r2SCAN meta-GGA predicts that TaVN₂ (space group P4/mmm, tetragonal) has a calculated band gap of 0.0 eV.

r2SCAN meta-GGA gives Ni₂Ge (space group P6₃/mmc, hexagonal) (+1% [0001] uniaxial strain) a calculated band gap of 0.0 eV.

HSE06 hybrid DFT predicts that 6H-SiC has a calculated band gap of 2.9 eV. Experimentally, SiC (P63mc) has a band gap of 2.86 eV (6H, 298 K, indirect).

DFT-LDA gives GeBi₂Sb₂Te₇ (space group P3m1, trigonal) (under +1.5% shear between [11̄00] and [0001]) a calculated band gap of 0.2 eV.

HSE06+D3(BJ) predicts that GaBP2 (space group P-4m2) (on the lattice of AlBP2) has a calculated band gap of 1.1 eV.

GW (G0W0@LDA) gives ScCuS₂ (space group P3m1, trigonal) (-1.6% [0001] uniaxial strain) a calculated band gap of 1.8 eV. In experiments on unstrained ScCuS2 (P3m1), the band gap is 2.05 eV (powder, diffuse reflection spectroscopy).

HSE06 hybrid DFT predicts that TiSiO4 (space group F-43m) has a calculated band gap of 5.9 eV.

LDA (VWN) gives a sheet of TiSnS4 a calculated band gap of 0.0 eV.

DFT-LDA predicts that α-V₂O₅ (-1.5% (100) biaxial strain) (remark: doubtful: it relaxed to a cell whose proportions differ from the given one's by over 8%) has a calculated band gap of 1.2 eV. Experimentally, unstrained V2O5 (orthorhombic layered (Pmmn)) has an optical gap of 2.3 eV (single crystal, 300 K, transmission EELS).

HSE06@PBE gives beta-Si₃N₄ (+0.8% [0001] uniaxial strain) a calculated band gap of 5.5 eV. In the lab, unstrained Si3N4 (amorphous) shows a band gap of 5.0 eV (stoichiometric).

DFT (PBEsol) gives AgPd6AuSn4 (space group P-3m1) (at 1.5 GPa) a calculated band gap of 0.0 eV.

DFT-LDA predicts that Pd₂Au (space group Immm, orthorhombic) (under +6.75% shear between [100] and [010]) has a calculated band gap of 0.0 eV.

HSE06@PBE predicts that Zn₃SSe₂ (space group P3m1, trigonal) (-0.5% [11̄00] uniaxial strain) has a calculated band gap of 2.5 eV.

DFT (PBE) gives ScAlNb2O8 (space group Cm) a calculated band gap of 3.3 eV.

rev-vdW-DF2 predicts that K₄PCl (space group R3̄m, rhombohedral) has a calculated band gap of 0.0 eV.

GW (G0W0@PBE) gives GaAlN₂ (space group P3m1, trigonal) (+2% (0001) biaxial strain, out-of-plane dimension fixed) a calculated band gap of 4.0 eV.

r2SCAN meta-GGA gives CrSn2 (space group P6422) (remark: not the ground state) a calculated band gap of 0.0 eV.

rSCAN gives InF₃ (space group R3̄c, rhombohedral) a calculated band gap of 5.0 eV. Measurements on InF3 (R-3c) find a band gap of 8.2 eV.

HSE06@PBE gives HfCl₄ (space group P2/c, monoclinic) (-3% [001] uniaxial strain) a calculated band gap of 5.5 eV.

DFT (PBE) predicts that vacancy-ordered double perovskite Cs₂TiCl₆ has a calculated band gap of 2.3 eV. In the lab, Cs2TiCl6 (Fm-3m) shows an optical gap of 2.54 eV (film, optical absorption onset).

r2SCAN meta-GGA predicts that KMnH₃ (space group Pm3̄m, cubic) has a calculated band gap of 2.2 eV.

rev-vdW-DF2 predicts that Hf₃SSe₅ (space group R3, rhombohedral) (-1% (0001) biaxial strain) has a calculated band gap of 0.3 eV.

SCAN predicts that La₂GaAlS₆ (space group C2/m, monoclinic) has a calculated band gap of 1.1 eV.

optB88-vdW predicts that In₂GaAlO₆ (space group P6̄m2, hexagonal) (+2.4% [0001] uniaxial strain, lateral dimensions fixed) has a calculated band gap of 1.6 eV.

HSE06@PBE predicts that NaSi (space group C2/c, monoclinic) (+0.8% (001) biaxial strain) has a calculated band gap of 1.7 eV.

PW91 predicts that NbV₃O₈ (space group Immm, orthorhombic) has a calculated band gap of 0.0 eV.

MS2 predicts that Ag (space group C2/m, monoclinic) (-2.4% (001) biaxial strain) has a calculated band gap of 0.0 eV. Experiment gives unstrained Ag (Fm-3m) a band gap of 0 eV (a metal, no gap).

DFT (PBEsol) gives a sheet of ZrTiSnSe6 (+1.2% biaxial strain in its plane) a calculated band gap of 0.3 eV.

DFT (PBE) predicts that GaAl₂PAs₂ (space group P3m1, trigonal) has a calculated band gap of 1.3 eV.

rSCAN predicts that BaCaHf2O6 (space group Amm2) (on the lattice of BaSrHf2O6) has a calculated band gap of 4.2 eV.

r2SCAN meta-GGA predicts that GeSi₃ (space group R3m, rhombohedral) (+0.75% (0001) biaxial strain) has a calculated band gap of 0.7 eV.

DFT (PBEsol) predicts that AuAg₃ (space group P6̄m2, hexagonal) has a calculated band gap of 0.0 eV.